Calculations on Ca2Ir2Al [Immm, No. 71] with DFT-r2SCAN yield a volume of 20.5 Å³/atom.

With DFT-PBEsol, we obtain for Y3RhIn3Ge2 [P-62m, No. 189] a volume of 21.3 Å³/atom.

Calculations on NiAs-type BaO [P63/mmc, No. 194] with r2SCAN+rVV10 yield a volume of 20.2 Å³/atom.

With WC, we obtain for CdZn2SSe2 [Cm, No. 8] a volume of 23.6 Å³/atom.

With DFT-r2SCAN, we obtain for MnP-type NiGe a volume of 13.3 Å³/atom. Measurements on it find a volume of 13.40 Å³/atom (diffraction).

With DFT-r2SCAN, we obtain for CoNi2Si6 [C2/m] a volume of 12.7 Å³/atom.

With DFT-PBEsol, we obtain for Fr2NaAsBr6 [Fm-3m, No. 225] a volume of 33.8 Å³/atom.

Calculations on HfScZnAl3 [R3m, No. 160] with DFT (LDA) yield a volume of 16.4 Å³/atom.

With PET-OMat-S (machine-learned potential), we obtain for Rh8Ni [I4/mmm, No. 139] a volume of 13.7 Å³/atom.

With SevenNet-l3i5 (machine-learned potential), we obtain for CaMgTi4O8 [Amm2] a volume of 10.5 Å³/atom.

With DFT-r2SCAN, we obtain for YbNiAl [P-62m, No. 189] a volume of 17.5 Å³/atom.

With DFT-r2SCAN, we obtain for Hf2PtSi2 [P4/mbm] a volume of 16.3 Å³/atom.

Calculations on ordered W0.1Mo0.9 [P4/mmm, No. 123] with PET-OMAD-S (machine-learned potential) yield a volume of 15.4 Å³/atom.

Calculations on KZnScCl6 [C2, No. 5] with DFT-HSE06 yield a volume of 28.2 Å³/atom.

Calculations on LaYZn2In2 [P-3m1, No. 164] with PET-MAD-S 1.6 (machine-learned potential) yield a volume of 24.0 Å³/atom.

With PET-OMat-S (machine-learned potential), we obtain for Co8Ni2Pt [C2/m, No. 12] a volume of 11.3 Å³/atom.